When double perovskite Ba2MgWO6 [Fm-3m] is calculated with HSE06, the calculated minimum vertical band gap is 4.193 eV.
When Sc2InN3 [#12] is calculated with PBEsol, the calculated minimum vertical band gap is 1.251 eV.
When 4H-Ge [P63/mmc] (at 6 GPa) is calculated with PBE0, the calculated minimum vertical band gap is 1.457 eV.
We ran PBE+D3(BJ) on MgSn3O4 [#8] (ε_[001] = -1.2%, uniaxial) and found that its calculated minimum vertical band gap is 1.347 eV.
We ran HSE06@PBE on Ba2ZrSnO6 [#225] (lattice fixed to that of Sr2ZrSnO6) and found that its calculated minimum vertical band gap is 6.558 eV. Experiment gives unstrained BaZr0.5Sn0.5O3 (alloy, Pm-3m) a band gap of 4.2 eV (UV-vis diffuse reflectance at room temperature).
When InAl3As3Sb [#46] is calculated with HSE06+D3(BJ), the calculated minimum vertical band gap is 1.378 eV.
We ran B3PW91 on Cd2AsCl [#156] (remark: doubtful: the run may have ended in a false, metastable or unconverged electronic or spin state) and found that its calculated minimum vertical band gap is 0.540 eV.
When diaspore (HAlO2) [Pnma] is calculated with PBE0, the calculated minimum vertical band gap is 8.458 eV.
We ran LDA on WMo3S7Se [#156] and found that its calculated minimum vertical band gap is 1.241 eV.
When La4LuSc3O12 [#2] is calculated with PBE0, the calculated minimum vertical band gap is 6.616 eV.
When Sn2S3Se [#156] is calculated with HSE06@PBE, the calculated minimum vertical band gap is 1.828 eV.
We ran HSE06@PBE on β-H2CdO2 (ε_[0001] = -1%, uniaxial) and found that its calculated minimum vertical band gap is 3.659 eV.